First-principles data

[PET-OMATPES (a learned potential that was trained on r2SCAN), at its own relaxed structure and not DFT's] Fe2P-type Pt2Ge: energy of formation = -0.4 eV/atom
[vdW-DF-cx] cubic Sr(NO3)2 (strontium nitrate) (Pa-3): energy of formation = -1.2 eV/atom; vs observed: formation enthalpy = -975.9 kJ/mol (298 K)
[vdW-DF3-opt2] scheelite-type lead tungstate: isotropic shear modulus = 26.4 GPa, isotropic Young's modulus = 70.8 GPa, isotropic Poisson's ratio = 0.340, elastic constant C11 = 113 GPa, elastic constant C12 = 70.1 GPa, elastic constant C13 = 52.4 GPa
[PBE0] vacancy-ordered layered perovskite cesium bismuth bromide, on the r2SCAN+rVV10 structure: computed least direct gap = 3.80 eV; vs observed: optical gap = 2.58 eV (layered vacancy-ordered triple perovskite, powder, 300 K, diffuse reflectance)
[B3LYP] cyanospinel potassium tetracyanocadmate: volume = 25 Å³/atom; vs observed: volume = 24.06 Å³/atom (diffraction)
[MS2] NbMn2 Laves phase: spin moment of Nb = 0.15 μB, spin moment of Mn = 2.04 μB
[r2SCAN+D3] 1T-nickel ditelluride (P-3m1): lattice constant a = 3.846 Å, lattice constant c = 5.251 Å; vs observed: a = 3.842, c = 5.266 Å (melonite)
[HSEsol] orthorhombic NaMgF3 (sodium magnesium fluoride) (Pnma): isotropic shear modulus = 46.8 GPa, isotropic Young's modulus = 117 GPa, isotropic Poisson's ratio = 0.248, elastic constant C11 = 148 GPa, elastic constant C12 = 43.5 GPa, elastic constant C13 = 54.6 GPa; vs observed: shear modulus = 46.7 GPa (perovskite, 298 K, Voigt-Reuss-Hill average)
[PBE+D3] α-nickel(II) sulfide (P63/mmc) (remark: D3 may have made this false): energy of formation = -0.4 eV/atom; vs observed: formation enthalpy = -92.8 kJ/mol (NiAs type, 298 K)
[r2SCAN+rVV10] orthorhombic LiInS2 (lithium thioindate) (Pna21): cohesive energy = 3.73 eV per atom
[PBE+D3] CeIr2 (Fd-3m): energy of formation = -0.7 eV/atom
[r2SCAN0] rock-salt dysprosium arsenide (remark: 4f levels left out): computed band gap = 0.0 eV